Computed values

Calculations on δ′-NbN [P6_3/mmc] with DFT-PBE yield a mean atomic volume of 10.9 Å3/atom. Measurements on it find a volume of 10.55 Å³/atom (diffraction).
Calculations on Ag2P [P6/mmm] with PBE+D3(BJ) yield an electronic DOS in a window of about ±0.2 eV centered on the Fermi energy of 0.370 states/eV per atom and a Fermi-surface average of v_F of 7.710 10⁵ m/s.
Calculations on LaHg2 [P6/mmm] with PET-OMat-S (machine-learned potential) yield a mean atomic volume of 27.1 Å3/atom. As measured, it has a volume of 25.83 Å³/atom (diffraction).
Calculations on LaPdGa2 [Cmmm] with DFT (r2SCAN) yield an electronic DOS in a window of about ±0.2 eV centered on the Fermi energy of 0.534 states/eV per atom.
Calculations on TiC [Fm-3m] (in the ZrC lattice) with DFT-PBE yield an electronic DOS in a window of about ±0.2 eV centered on the Fermi energy of 0.187 states/eV per atom and a Fermi-surface average of v_F of 5.111 10⁵ m/s.
With BLYP, we obtain for FeCoZnSi [F-43m] a mean atomic volume of 12.8 Å3/atom.
With DFT-PBEsol, we obtain for PdCoPt3Ni3 [P-4m2] an electronic DOS in a window of about ±0.2 eV centered on the Fermi energy of 1.167 states/eV per atom, a spin polarization P close to the Fermi level of -55.26 % and a maximum site-projected spin moment of 2.034 μB.
Calculations on W2Se3Te [P3m1] with PBE+D3(BJ) yield a mean atomic volume of 20.8 Å3/atom.
Calculations on V2CN [P4/mmm] with DFT (LDA) yield a formation enthalpy of -0.99 eV atom⁻¹.
Calculations on NaBiO3 [R3c] with DFT-PBEsol (remark: doubtful) yield a directionally averaged hole effective mass (harmonic mean) of 6.596 mₑ.
With DFT-PBE, we obtain for cubic BaSnO3 [Pm-3m] a formation enthalpy of -2.17 eV atom⁻¹.
With DFT (LDA), we obtain for Pb2ZrNbO6 [P4mm] an electronic DOS in a window of about ±0.2 eV centered on the Fermi energy of 0.281 states/eV per atom.
With MACE-MPA-0 (machine-learned potential), we obtain for BaPbZrSnO6 [Pmmm] a formation enthalpy of -2.45 eV atom⁻¹.
Calculations on InAlO3 [R3m] with DFT-PBEsol yield a static dielectric constant of 10.2.
Calculations on KMo2AgC2 [P-6m2] (+0.75% axial strain in the [0001] direction) with SevenNet-l3i5 (machine-learned potential) yield an E(ε) − E(0) of 0.410 meV atom⁻¹ and a σ (uniaxial, tension positive) of 1.078 GPa.
With DFT-PBEsol, we obtain for alpha-PbO2-type TiO2 (-0.5% (010) biaxial strain) an E(ε) − E(0) of 0.658 meV atom⁻¹ and a mean biaxial stress (tension positive) of -1.797 GPa.
Calculations on OsBC [P-6m2] with DFT-PBEsol yield a computed VBM–CBM gap of 0.00 eV.
Calculations on SnS [Imm2] (+1.2% (010) biaxial strain) with optB88-vdW (remark: doubtful) yield a mean atomic volume of 26.3 Å3/atom. Experimentally, unstrained SnS (Pnma) has a volume of 24.54 Å³/atom (diffraction).
With DFT-PBE, we obtain for ZrTiO4 [Pmn21] (+1% biaxial strain in the (001) plane) a conduction-band effective mass of 0.96 mₑ.
With DFT (r2SCAN), we obtain for Cd2SeTe [P3m1] (+1.5% (0001) biaxial strain) a mean atomic volume of 32.6 Å3/atom.
Calculations on In4Te2SeS [P3m1] (-4.5% (0001) biaxial strain) with PBE+D3(BJ) yield a strain perpendicular to the (0001) plane of 2.791 %.
With HSE06@PBE, we obtain for LaLuTa2O8 [C2] (under biaxial strain of -3.6% in the (100) plane, other dimensions fixed) a computed smallest valence-to-conduction band gap at the same k-point of 5.978 eV.
Calculations on GeSiO4 [P-42_1m] (+2.4% (100) biaxial strain) with AM05 yield a conduction-band effective mass of 0.31 mₑ.
With DFT-PBE, we obtain for V6GeSi [Pm-3] a mean atomic volume of 13.2 Å3/atom.